crystal; space group; system; theory; remark; result; measured
MgLaScO4; P4/nmm; 2 + 2 superlattice; DFT (r2SCAN); -; CBM effective mass 0.75 mₑ; -
WMoSe2S2; P3m1; -; DFT-LDA; -; theoretical bandgap 0.76 eV; WMoSe2S2 (alloy, P63/mmc): optical gap = 1.74 eV (nanostructure, UV-Vis absorbance)
H6InMg2Tl; P4/mmm; 2:2 superlattice; DFT (PBE); -; V/N 13.0 Å3/atom; -
GePdPtSiTi2; P-4m2; 2:2 superlattice; DFT (PBE); -; formation enthalpy -0.76 eV per atom; -
Ag4CoCuSn2; Pm; 1:1 superlattice; DFT (PBEsol); -; "average distance from Cu to its 12 nearest neighbors 2.845 Å; average distance from Co to its 12 nearest neighbors 2.858 Å"; -
Bi2MnTe4; -; 2D sheet, bilayer, parallel stacking, Te over Bi; vdW-DF-cx; -; largest atomic spin magnetic moment 4.285 μ_B; -
BrCl2IK4; P2/m; 3:3 superlattice; DFT (PBE); -; formation enthalpy -1.85 eV per atom; -
anti-Ruddlesden–Popper As2Ca4O; I4/mmm; -; MACE-MPA-0+D3(BJ) (machine-learned potential); -; V/N 22.4 Å3/atom; -
Si3Sn; Pmn2_1; -; SevenNet-l3i5 (machine-learned potential); -; V/N 24.0 Å3/atom; -
GeSc2Se2Te2; -; 2D sheet; hybrid DFT (HSE06); doubtful; E_vac − E_CBM 4.90 eV; -
Mo4TaW; Cmmm; 1:1 superlattice; rVV10; -; DOS near EF (about ±0.4 eV) 0.538 states/eV per atom; -
Hg2SSe2TeZn2; R3m; 2:2 superlattice; DFT (PBEsol); -; V/N 26.0 Å3/atom; -
BrCdHO; P6_3mc; -; GW (G0W0@PBE); -; theoretical bandgap 3.34 eV; -
Y2HfTiC8; Pmmm; 1 + 1 superlattice; SevenNet-0 (machine-learned potential); -; V/N 10.0 Å3/atom; -
NbS2; -; 2D sheet; PET-OMat-S (machine-learned potential); doubtful: it includes the strain energy of another functional's geometry; formation enthalpy -1.02 eV per atom; -
S2V; -; 2D sheet; DFT-LDA; doubtful; work function φ 6.23 eV; -